Calculated properties

Calculations on ordered In0.5Ga0.5N [I-42d] with MACE-MPA-0 (machine-learned potential) yield a volume of 13.7 Å³ per atom.

Calculations on PbCd5S3Se3 [Cm] with LAK yield a theoretical smallest direct gap of 1.927 eV.

Calculations on WMoNi5Ir [Amm2] with DFT-r2SCAN yield an energy of formation of -0.08 eV per atom.

With rSCAN, we obtain for rock-salt vanadium carbide [Fm-3m] a volume of 8.9 Å³ per atom. Experimentally, it has a volume of 9.14 Å³/atom (diffraction).

Calculations on Li4MoRu3P4 [Amm2] with MACE-MPA-0 (machine-learned potential) yield a bulk modulus of 67 GPa.

Calculations on Sr2CuWO6 (strontium copper tungstate) [Fm-3m] with SevenNet-0 (machine-learned potential) yield a volume of 12.9 Å³ per atom. Measurements on Sr2CuWO6 (I4/m) find a volume of 12.40 Å³/atom (diffraction).

With DFT-PBEsol, we obtain for Al7PAs5Sb [R3m] (remark: doubtful: the gap is so narrow that the bands may be inverted) a mean electron mass of 0.33 electron masses.

Calculations on MoVSSe3 [P3m1] ((0001)-plane biaxial strain: -2%) with PBE+D3(BJ) yield a volume of 18.2 Å³ per atom.

With DFT-PBEsol, we obtain for NaSbO3 (sodium antimonate) [R3c] (remark: doubtful) a lowest optical phonon at the zone centre (negative if imaginary) of -42.09 cm⁻¹.

With WC, we obtain for rock-salt indium nitride [Fm-3m] a density of states within about 0.2 eV of the Fermi level of 0.029 states/eV per atom, a shear modulus (Hill average) of 103.6 GPa, a Young's modulus (Hill average) of 260.2 GPa, an elastic constant C11 of 283.5 GPa, an elastic constant C12 of 124.7 GPa and an elastic constant C44 of 123.8 GPa.

With DFT-PBEsol, we obtain for LiNbO3 (lithium niobate) [P21/c] (-1.5% uniaxial deformation along [100]) an energy relative to the unstrained cell of 0.472 meV/atom and a uniaxial stress, positive in tension of -0.867 GPa.

With DFT-PBEsol, we obtain for PdRuCo8 [P2/m] ((010)-plane biaxial strain: -3%) (remark: doubtful) an energy relative to the unstrained cell of 28.53 meV/atom.

Calculations on YLuAl2O6 [R3] (cell parameters taken from LuBiAl2O6) with DFT-PBE yield a theoretical smallest direct gap of 4.987 eV.

Calculations on Sc2GaN3 [P-3m1] (+1% biaxial strain in the (0001) plane) with DFT-PBEsol (remark: without LO-TO splitting) yield a top optical phonon of 636 cm⁻¹.

With DFT-PBE, we obtain for AgCoO2 [P4/mmm] (at 4 GPa) (remark: not the ground state) a change in volume of -3.496 %.

Calculations on Li2ZrWO6 [R3] with optB88-vdW (remark: doubtful) yield a mean electron mass of 1.28 electron masses.

Calculations on Ca3MnReO7 [I4mm] with revPBE yield a density of states within about 0.4 eV of the Fermi level of 0.236 states/eV per atom, a spin polarisation near the Fermi level of 21.60 % and a largest spin moment on one atom of 2.997 μB.

Calculations on VSi2 (vanadium disilicide) [I4/mmm] with DFT-PBEsol yield a volume of 12.6 Å³ per atom. When VSi2 (P6422) is measured, the volume is 12.82 Å³/atom (diffraction).

Calculations on SnHf3O8 [P3m1] ((0001)-plane biaxial strain: +1.5%) with DFT (LDA) yield an energy relative to the unstrained cell of 3.388 meV/atom and a mean in-plane stress, positive in tension of 1.344 GPa.

With PET-OMat-S (machine-learned potential), we obtain for Ru3Pt [Pm-3m] a shear modulus (Hill average) of 180.1 GPa, a Young's modulus (Hill average) of 446.1 GPa, an elastic constant C11 of 461.4 GPa, an elastic constant C12 of 196.0 GPa, an elastic constant C44 of 221.0 GPa and a Poisson's ratio (Hill average) of 0.239.

With MACE-MPA-0 (machine-learned potential), we obtain for Fe2CoCu [Cmmm] a lowest optical phonon at the zone centre (negative if imaginary) of 113.7 cm⁻¹.

With EAM (force field), we obtain for WPb2 [P6222] ((0001)-plane biaxial strain: -1%) a volume of 25.6 Å³ per atom.

With DFT-r2SCAN, we obtain for VFeC [P3m1] a theoretical band gap of 0.00 eV.

With DFT-r2SCAN, we obtain for Li2BiGaO4 [P-3m1] an energy of formation of -1.54 eV per atom.

With DFT-PBE, we obtain for ordered Cd0.5Zn0.5O [P4/mmm] an energy of formation of -1.04 eV per atom.

Calculations on B4NP3 [Pmm2] (cell parameters taken from B4NAs3) with DFT-PBE yield a mean distance to the nearest neighbour of 1.859 Å and a mean distance from the P site to its 4 nearest neighbours of 2.041 Å.

With DFT-PBEsol, we obtain for ordered Hf0.8Zr0.2N [R-3m] (P = 6 GPa) a volume of 11.2 Å³ per atom.

With DFT-PBE, we obtain for Ga4SbAs2P [P-42m] (+3% (001) biaxial strain, out-of-plane dimension fixed) an energy relative to the unstrained cell of 16.70 meV/atom and a mean in-plane stress, positive in tension of 3.537 GPa.

Calculations on an isolated sheet of MoS2 (molybdenum disulphide) (isotropic in-plane strain of -1.2%) with DFT-PBEsol yield an ionization potential of 5.91 eV.

Calculations on SnSi3O8 [P3] with HSE06@PBE yield a theoretical smallest direct gap of 5.359 eV.

Calculations on monoclinic hafnia [P21/c] with DFT-PBEsol yield a mean electron mass of 1.41 electron masses.

With rev-vdW-DF2, we obtain for MnPS3 (manganese phosphorus trisulfide) [C2/m] (-1.5% uniaxial deformation along [010]) a mean electron mass of 1.88 electron masses.